First-principles data

compound & symmetry & case & theory & remark & result & expt. \\
\hline
Cu$_3$TeS$_3$Cl & R3m & +3% shear strain between [1-100] and [11-20] & WC & - & average electron effective mass 0.55 mₑ & - \\
Mg2CdZn3O6 & Cm & - & PBE0@PBE & - & computed energy band gap 3.58 eV & - \\
h-ScN & P63/mmc & - & LDA & - & volume per atom 12.9 Å³/atom & ScN (Fm-3m): volume 11.46 Å³/atom (diffraction) \\
NiSi$_2$ (nickel disilicide) & Fm$\bar{3}$m & +1.2% uniaxial strain along [001] & r²SCAN & - & electronic density of states near the Fermi level (within about 0.2 eV) 0.273 states/eV per atom; average v$_F$ 7.208 10⁵ m/s & - \\
Ga$_3$PAs$_2$ & Cm & +2% uniaxial strain along [010], other dimensions held & HSE06@PBE & - & computed smallest valence-to-conduction band gap at the same k-point 1.133 eV & - \\
Li$_8$TiO$_6$ & R$\bar{3}$ & - & PBE & - & computed smallest valence-to-conduction band gap at the same k-point 3.452 eV & - \\
Cd2SeTe & P3m1 & - & PET-OMat-S (machine-learned potential) & - & relative energy E$_{rel}$ (reference: R3m structure) 0.87 meV per atom & - \\
GeSe & - & sheet, on the lattice of GeS & optB88-vdW & doubtful: it relaxed to a cell whose proportions differ from the given one's by over 8% & computed energy band gap 0.69 eV & - \\
beta-K2SO4-type barium orthosilicate & - & at 3 GPa & PBE & - & average electron effective mass 0.65 mₑ & - \\
Ni$_3$Au$_3$Sn$_2$ & Pm & - & MACE-MPA-0 (machine-learned potential) & - & formation energy per atom -0.04 eV/atom & - \\
K2TaNbO6 & P4mm & -1.6% biaxial strain in the (001) plane & PET-MAD-S 1.6+D3(BJ) (machine-learned potential) & - & volume per atom 12.6 Å³/atom & - \\
fluorite-type CoSi2 & Fm-3m & -3% biaxial strain in the (001) plane, other dimensions held & PBEsol & - & wavenumber of the lowest-lying optical phonon at the Brillouin zone centre (negative if imaginary) 361.8 cm^-1 & - \\
CdI2-type tin diselenide & - & - & PBE+D3(BJ) & - & bulk elastic modulus 34 GPa & - \\
NaCl-type potassium iodide & - & - & r²SCAN & - & average electron effective mass 0.34 mₑ & electron mass 0.54 m_e (rock salt, polaron mass) \\
Cd$_3$SiS & P3m1 & - & r2SCAN+SOC & - & electronic density of states near the Fermi level (within about 0.2 eV) 0.393 states/eV per atom & - \\
ordered Na$_{0.5}$Li$_{0.5}$Cl & P4/mmm & - & PBE & doubtful & wavenumber of the lowest-lying optical phonon at the Brillouin zone centre (negative if imaginary) -96.05 cm^-1 & - \\
NiZn$_5$O$_6$ & P3m1 & +2% biaxial strain in the (0001) plane, other dimensions held & CHGNet 0.3.0 (machine-learned potential) & - & E$_{strained}$ − E$_{unstrained}$ 8.125 meV per atom; average in-plane stress (tensile positive) 5.104 GPa & - \\
zinc-blende hafnium nitride & - & - & r²SCAN & - & electronic density of states near the Fermi level (within about 0.2 eV) 0.299 states/eV per atom & - \\
ordered GaP$_{0.5}$As$_{0.5}$ & Cm & +3% uniaxial strain along [100] & PBEsol & - & computed energy band gap 0.80 eV & unstrained GaP0.5As0.5 (alloy, F-43m): band gap 2.05 eV \\
YGa$_2$N$_3$ & C2/c & - & HSEsol & - & computed smallest valence-to-conduction band gap at the same k-point 2.748 eV & - \\
CdZnSi$_2$O$_6$ & R3 & - & MACE-MPA-0 (machine-learned potential) & - & Hill-averaged shear modulus G$_H$ 54.86 GPa; E$_{Hill}$ 140.2 GPa; elastic modulus C$_{11}$ 337.2 GPa; elastic modulus C$_{12}$ 132.3 GPa; elastic modulus C$_{13}$ 36.83 GPa; elastic modulus C$_{33}$ 91.19 GPa & - \\
Cu$_2$ZnPbS$_4$ & Pmn2$_1$ & - & PET-OMat-S (machine-learned potential) & - & Hill-averaged shear modulus G$_H$ 22.68 GPa; E$_{Hill}$ 60.76 GPa & - \\
Zn$_2$Mn$_3$O$_5$ & I4/mmm & - & MACE-MPA-0 (machine-learned potential) & - & elastic modulus C$_{44}$ 68.60 GPa & - \\
RbLiO & P6$_3$/mmc & - & optB88-vdW & - & average electron effective mass 0.36 mₑ & - \\